hybrid DFT (HSE06) run on cubic TiBa4P4 (P-43n, no. 218) finished: volume = 31.9 Å³ per atom [expt.: volume = 31.70 Å³/atom (diffraction)]
hybrid DFT (HSE06) run on orthorhombic Nb2LiO5 (Cmcm, no. 63) finished: computed least direct gap = 0.72 eV, computed band gap with spin-orbit coupling = 0.63 eV, density = 4.54 g/cm³, energy above competing phases = 44 meV/atom
r2SCAN+rVV10 run on monoclinic Hf5O2 (C2/c, no. 15) finished: energy of formation = -1.69 eV per atom
r2SCAN+rVV10 run on rhombohedral W2Ag3Na3O6F6 (R-3, no. 148) finished: density = 6.11 g/cm³, energy above competing phases = -21 meV/atom, cohesive energy = 4.83 eV/atom
r2SCAN+rVV10 run on tetragonal ordered MgTe0.75S0.25 (I-42m, no. 121) finished: shear modulus = 15 GPa, Young's modulus = 40 GPa
DFT (r2SCAN) run on tetragonal Ni4Zr2HfSb4 (I-42m, no. 121) finished: density = 8.17 g/cm³, energy above competing phases = 1 meV/atom, cohesive energy = 4.94 eV/atom
DFT (r2SCAN) run on CdZn2Te3 (Cc) finished: computed band gap = 1.52 eV
DFT (r2SCAN) run on tetragonal ZrHf2Si2 (P4/mbm, no. 127) finished: energy of formation = -0.85 eV per atom
r2SCAN0 run on cubic Hf7LuO16 (Fm-3m, no. 225) finished: volume = 10.8 Å³ per atom
hybrid DFT (HSE06) run on orthorhombic SnMgAsP (I212121, no. 24) finished: computed band gap = 1.67 eV
DFT (r2SCAN) run on monoclinic NiSc4Te (P21/m, no. 11) (remark: the magnetic order is undecided) finished: net moment = 0.00 μB per atom
r2SCANh run on VIn17Al18P36 (Pm) finished: volume = 22.7 Å³ per atom
r2SCAN+rVV10 run on orthorhombic Zn4Pd4La3 (Immm, no. 71) finished: volume = 20.1 Å³ per atom
DFT (r2SCAN) run on trigonal GaAu3Mg2 (P-3m1, no. 164) (remark: 59% if the elements aren't told apart) finished: share of the equilibrium shape on its main form of face = 39 %
DFT (r2SCAN) run on monoclinic Pd2Mg2Si (C2/c, no. 15) finished: energy of formation = -0.61 eV per atom
r2SCAN+rVV10 run on (321)-oriented cubic BiAuSr2 surface (Fm-3m, no. 225) finished: surface energy = 0.71 J/m²
DFT (r2SCAN) run on cubic AgMg2Sc (Fm-3m, no. 225) finished: volume = 19.8 Å³ per atom
DFT (r2SCAN) run on Ti4CO5 (C2/m) finished: volume = 10.8 Å³ per atom
DFT (r2SCAN) run on SrWN3 (P1) finished: density = 7.25 g/cm³, energy above competing phases = 51 meV/atom, cohesive energy = 5.65 eV/atom
r2SCANh run on tetragonal Al8Cd16Ag7LiS32 (I-42m, no. 121) finished: computed band gap = 2.50 eV
hybrid DFT (HSE06) run on rhombohedral Ge3As2Te6 (R-3m, no. 166) finished: computed least direct gap = 0.51 eV, computed band gap with spin-orbit coupling = 0.25 eV
DFT (r2SCAN) run on (112)-oriented tetragonal Pd9WMg2 surface (P4/mmm, no. 123) finished: surface energy = 1.74 J/m²
DFT (r2SCAN) run on (11-22)-oriented trigonal MgSrO2 surface (P3121, no. 152) finished: surface energy = 1.26 J/m²
r2SCAN+rVV10 run on tetragonal VTi4SiSb2 (I4/mcm, no. 140) finished: density = 6.37 g/cm³, energy above competing phases = -12 meV/atom, cohesive energy = 5.05 eV/atom, states at Fermi level = 0.80 per eV per atom
DFT (r2SCAN) run on (11-21)-oriented hexagonal GaCdSm surface (P-62m, no. 189) finished: surface energy = 1.13 J/m²
hybrid DFT (HSE06) run on triclinic VZrHf14O32 (P1, no. 1) finished: computed band gap = 3.14 eV
r2SCAN+rVV10 run on (11-20)-oriented rhombohedral ordered CdTe0.8S0.2 surface (R3m, no. 160) finished: ionization potential = 5.61 eV
DFT (r2SCAN) run on tetragonal VTa2B2 (P4/mbm, no. 127) finished: density = 12.41 g/cm³, cohesive energy = 7.41 eV/atom, states at Fermi level = 0.287 per eV per atom
DFT (r2SCAN) run on BaAu2S2 (I41/amd), neutral S vacancy finished: change of the net moment by a vacancy = 0.00 μB
DFT (r2SCAN) run on (103)-oriented tetragonal CuTi2 surface (I4/mmm, no. 139) finished: surface energy = 2.09 J/m²
DFT (r2SCAN) run on Sc2Rh3Au3 (P4mm) finished: net moment = 0.00 μB per atom
DFT (r2SCAN) run on (111)-oriented triclinic CrCa16Si7O32 surface (P1, no. 1) finished: surface energy = 0.95 J/m²